Crystal  Space group  Theory  Calculated smallest valence-to-conduction band gap at the same k-point [eV]  expt.
lithium zinc nitride  #216  DFT-HSE06  1.913  band gap 1.91 eV (at an unstated temperature)
CdIn2GeO6  #146  DFT-HSE06  2.860  -
NaNbO2  #194  HSE06@PBE  2.539  -
CdZn4Se5  #160  DFT (LDA)  0.642  Cd0.2Zn0.8Se (alloy, zincblende, F-43m): band gap 2.37 eV (film, 300 K, spectroscopic ellipsometry)